Simulation summary

At the revPBE level, orthorhombic CuGeO3 (Pmma) (remark: it relaxed far from the starting structure) shows a total (electronic + ionic) dielectric constant of 5.6. According to LDA, TlGaTe2 (I4/mcm) has an atomic volume of 28.4 Å³ per atom. As measured, it has a volume of 30.48 Å³/atom (diffraction). According to PET-OMat, harmonic, on a structure that the potential relaxed and DFT didn't, rock-salt rubidium iodide (Fm-3m) has a zone-center transverse-optic mode frequency ωTO of 64.3 1/cm. In the lab, RbI (Fm-3m) shows a zone-centre TO phonon of 74 cm⁻¹. At the r2SCAN+D3 level, rutile MgF2 (P42/mnm) shows a unit-cell edge length a of 4.606 Å and a unit-cell parameter c of 3.038 Å. In the lab, MgF2 (P42/mnm) shows a = 4.64, c = 3.06 Å (rutile). According to PET-OMATPES (a learned potential that was trained on r2SCAN), at its own relaxed structure and not DFT's, uranium diarsenide (UAs2) (P4/nmm) has a formation energy per atom of -0.88 eV atom⁻¹. When it is measured, the formation enthalpy is -251 kJ/mol, or -0.8671 eV/atom (298 K). At the rVV10 level, Ni2HfGa (Fm-3m) shows an atomic volume of 14.3 Å³ per atom. In experiments on it, the volume is 13.81 Å³/atom (diffraction). At the HSE06 level, tetraiodosilane (SiI4) (Pa-3) shows a unit-cell edge length a of 12.967 Å. When it is measured, a = 12.01 Å (cubic). At the HSE06+D3 level, Bi2Hg3S2Cl8 (C2/m) shows a computed min. direct gap of 4.17 eV. When it is measured, the band gap is 3.26 eV (optical measurement).